Calculated properties

Ca(SCN)2·4H2O [P3221, no. 154]; r2SCAN+rVV10; size of the S NMR quadrupolar coupling CQ 36.6 MHz; highest S NQR frequency 18.3 MHz
L10 VRh; r2SCAN meta-GGA; elastic constant C11 438 GPa; elastic constant C12 130 GPa; elastic constant C13 189 GPa; elastic constant C33 394 GPa; elastic constant C44 123 GPa; elastic constant C66 43.3 GPa
RhPd [R-3m]; r2SCAN meta-GGA; real part of the relative permittivity at 633 nm -29; absorptive part ε2 of the complex permittivity for 633 nm light 26
NaBa4B3N6 [Im-3m, no. 229]; r2SCAN shifted to the HSE06 gap; direct absorption edge (α = 10 μm⁻¹) 4.04 eV; absorption coefficient at 589 nm from direct transitions 0.00 per μm; η_max of an ideal 0.5 μm thick solar cell (direct transitions only) 0.3 %
Sc2Mg5Zr [Amm2]; r2SCAN meta-GGA; mean Sc Bader volume 18.0 Å3; mean Mg Bader volume 15.2 Å3; mean Zr Bader volume 68.9 Å3
K3BiPu3S8 [R-3m, no. 166]; r2SCAN+rVV10; μ_0M_s 0.39 T; spin polarization at EF 100 %
Sr3Fe2CmO8 [Amm2, no. 38]; r2SCAN+U; 2p-projected electron count per O site in the occupied bands 5.1; DOS-weighted average of E − E_VBM over occupied O 2p states -2.60 eV
NaCu2NbS4 [Ama2, no. 40]; r2SCAN meta-GGA; 3d-projected electron count per Cu site in the occupied bands 9.6; DOS-weighted average of E − E_VBM over occupied Cu 3d states -2.12 eV; 4d-projected electron count per Nb site in the occupied bands 4.1; 3p-projected electron count per S site in the occupied bands 4.7; DOS-weighted average of E − E_VBM over occupied S 3p states -3.06 eV
Ni2PtZn [I-4m2]; r2SCAN meta-GGA; enthalpy of formation -0.3 eV per atom
SnBi [Fmmm]; r2SCAN+rVV10; EFG tensor eigenvalue Vzz for Sn 6.26 ×10²¹ V/m²; asymmetry parameter of the electric field gradient at Sn 0.69; EFG tensor eigenvalue Vzz for Bi -4.93 ×10²¹ V/m²; asymmetry parameter of the electric field gradient at Bi 0.05; size of the Bi NMR quadrupolar coupling CQ 50.3 MHz; highest Bi NQR frequency 8.38 MHz
K2EuP4O12 [I-4]; r2SCAN shifted to the HSE06 gap; direct absorption edge (α = 1 μm⁻¹) 4.36 eV; theoretical energy difference ΔE (absorption onset minus band gap) 1.53 eV; direct absorption edge (α = 10 μm⁻¹) 4.46 eV; absorption coefficient at 589 nm from direct transitions 0.00 per μm; η_max of an ideal 0.5 μm thick solar cell (direct transitions only) 0.6 %
Ba3Al2Sn3 [Cmcm, no. 63]; r2SCAN meta-GGA; absorptive part ε2 of the interband dielectric function averaged from 800 to 2500 nm 16
Ni4SbAs [Imma, no. 74]; r2SCAN meta-GGA; size of the As NMR quadrupolar coupling CQ 74.9 MHz; highest As NQR frequency 42.5 MHz
Sr2Ni3CuAs4 [P-4m2, no. 115]; r2SCAN meta-GGA; color coordinate L* 66; a* (CIELAB colour) 17; CIE b* 15; metric chroma C*ab 23
K2GaP2 [P21/c, no. 14]; r2SCAN+rVV10; atomic volume 28 Å^3/atom; vs measured: volume = 29.16 Å³/atom (diffraction)
Y4GaBi [C2/c, no. 15]; r2SCAN meta-GGA; enthalpy of formation -0.6 eV per atom